First-principles data

HSE06 hybrid DFT gives Na3BiO4 (space group P2/c) a theoretical least direct gap of 2.73 eV and a theoretical band gap with spin-orbit coupling of 2.61 eV. Experiment gives it a band gap of 2.61 eV (monoclinic, powder). r²SCAN+rVV10 gives the zinc beryllium selenide Zn₃BeSe₄ (space group P4̄m2, No. 115) a theoretical band gap of 2.4 eV. r²SCAN+U+rVV10 gives manganese metagermanate ilmenite a largest atomic moment of 4.15 μB, a magnetisation of 0.00 T and a lead of parallel spins over the best other order of -42.9 meV per magnetic atom. Measurements on it find an ordered moment of 4.6 μB (for Mn, 4.2 K, time-of-flight neutron powder diffraction). r2SCAN meta-GGA predicts that the strontium tin molybdenum oxide Sr₄Sn₂MoO₁₀ (space group P2₁/c, No. 14) has an energy of formation of -2.6 eV/atom. r2SCAN meta-GGA gives W8N12H (space group Cm) (no spin) an energy of formation of -0.5 eV/atom. r2SCAN meta-GGA gives the (011̄2) surface plane of vanadium nitride V₃N₂ (space group R3̄c, No. 167) a surface energy of 2.3 J/m2. r2SCAN meta-GGA gives SrAgTeF (space group P4/nmm) an electronic permittivity by r2SCAN of 5.70. r²SCAN, harmonic gives VSbO5 (space group C2/c) a lowest optical phonon at Γ (negative if imaginary) by r2SCAN of 26 cm⁻¹, a highest phonon at Γ without the LO shift by r2SCAN of 961 cm⁻¹, a lowest phonon among the waves that double the cell (negative if imaginary) by r2SCAN of 46 cm⁻¹, a most imaginary phonon (negative, or 0 if there is none) by r2SCAN of 0 cm⁻¹, a top of the phonon spectrum by r2SCAN of 1003 cm⁻¹ and a mean phonon frequency by r2SCAN of 416 cm⁻¹. r2SCAN meta-GGA predicts that Mn4NiBi3 (space group P2/m) has a density of 8.24 g/cm³, an energy above competing phases of 145 meV/atom, a cohesive energy of 3.01 eV/atom and a states at Fermi level of 0.48 per eV per atom. r2SCAN meta-GGA predicts that the (044̄5) surface plane of sodium calcium silicide NaCa₃Si₈ (space group R3̄m, No. 166) (remark: on (04−45), O next to Ca, H to Ca and Si) has a transition-state energy for splitting H2O in r2SCAN of -0.69 eV and an energy of H2O's fragments side by side in r2SCAN of -1.59 eV. r2SCAN meta-GGA predicts that CsTi₃W₆Si₁₈N₃₆ (space group P6̄m2, No. 187) has a volume of 13 Å³/atom. DD-r²SCANH with spin-orbit coupling predicts that the zinc aluminum molybdenum oxide ZnAlMoO₄ (space group R3m, No. 160) has an excess of the least direct gap over the band gap by DD-r2SCANH of 0.03 eV. r²SCAN+rVV10 gives the zirconium selenide Zr₂Se₃ (space group C2/m, No. 12) a volume of 23 Å³/atom. r2SCAN meta-GGA predicts that the (202̄1) surface plane of La-Ni-Al compound LaNi₂Al₃ (space group P6/mmm, No. 191) (non-spin-polarized) has a surface energy of 1.5 J/m2. r2SCAN meta-GGA gives Bi2Ge4O11 (space group P42/m) a theoretical band gap of 3.8 eV. r2SCAN meta-GGA predicts that the scandium titanium carbide Sc₂Ti₆C₇ (space group C2/m, No. 12) has a shear modulus of 143 GPa and a Young's modulus of 345 GPa. r2SCAN meta-GGA gives MgCoGa2 (space group P21/c) a volume of 15 Å³/atom. r2SCAN meta-GGA gives CsKPbTiO₄ (space group R3, No. 146) an electronic permittivity by r2SCAN of 3.20. r2SCAN meta-GGA predicts that the lanthanum scandium hafnium nitride LaSc₁₈Hf₅N₂₄ (space group I4/mmm, No. 139) has an energy of formation of -2.1 eV/atom. r2SCAN meta-GGA gives alpha-vanadia (space group Pmmn, No. 59) an electronic permittivity by r2SCAN of 5.15. In the lab, it shows an electronic permittivity of 4. HSE06 hybrid DFT gives the cadmium zinc oxide Cd₂ZnO₃ (space group Imm2, No. 44) a theoretical band gap of 1.3 eV. r2SCAN meta-GGA predicts that the (211) surface plane of Au-Hf-Al compound Au₂HfAl (space group Fm3̄m, No. 225) has a surface energy of 1.3 J/m2. r2SCAN meta-GGA gives the (100) surface plane of Mg-Ag compound MgAg₃ (space group I4/mmm, No. 139) a surface energy of 1.0 J/m2. HSE06 hybrid DFT gives Si₂Te₃ (disilicon tritelluride) (space group P3̄, No. 147) a volume of 41 Å³/atom.